First-principles data

Ta2NbC3 (Ima2) / WC / E<sub>form</sub>: -0.16 eV atom⁻¹
InCr2FeO4I4, sheet / PBEsol (remark: not the ground state) / largest local magnetic moment (spin contribution): 3.758 μ_B
SrSnF<sub>2</sub>I<sub>2</sub>, two-dimensional crystal / LDA (VWN) / calculated minimum vertical band gap: 2.420 eV
Cd<sub>5</sub>S<sub>3</sub>Se<sub>2</sub> (I-4m2) / LDA / volume: 25.6 Å3/atom
In<sub>2</sub>GaAlSb<sub>4</sub> (Pmm2) / PBE / a-axis length: 4.546 Å / length of lattice vector b: 9.089 Å / lattice constant c: 6.434 Å / ρ<sub>calc</sub>: 5.081 g/cm^3 / mean distance to the closest neighbouring atom: 2.753 Å
FeCoPtNi (Pmm2), +1.6% uniaxial strain along [010], other dimensions held / PBE / electronic density of states near the Fermi level (within about 0.2 eV): 0.994 states/eV per atom / avg. Fermi velocity v<sub>F</sub>: 2.809 10⁵ m/s / spin polarization ratio near the Fermi energy: -62.60 % / largest local magnetic moment (spin contribution): 2.776 μ_B
Ca<sub>3</sub>Pb (Pm-3m), +1.6% uniaxial strain along [001] / PBE / volume: 33.1 Å3/atom
MoAsI (Pnma), -0.5% biaxial strain in the (001) plane / optB88-vdW / electronic density of states near the Fermi level (within about 0.4 eV): 0.591 states/eV per atom
InGaN<sub>2</sub> (P3m1) / LDA / volume: 13.2 Å3/atom
Re<sub>6</sub>Co<sub>2</sub>PbO<sub>18</sub> (R-3m) / r2SCAN / total magnetic moment per atom: 0.06 Bohr magnetons per atom
AlGaO<sub>3</sub> (Cm) / RPBE / calculated minimum vertical band gap: 3.220 eV; vs lab value: AlGaO3 (alloy, R-3c): band gap 6.45 eV (film, XPS energy-loss onset)
Ru<sub>2</sub>Rh (C2/c), -1.2% uniaxial strain along [001] / PET-OMat-S (machine-learned potential) / E<sub>strained</sub> − E<sub>unstrained</sub>: 2.303 meV per atom / uniaxial stress (tension positive): -4.544 GPa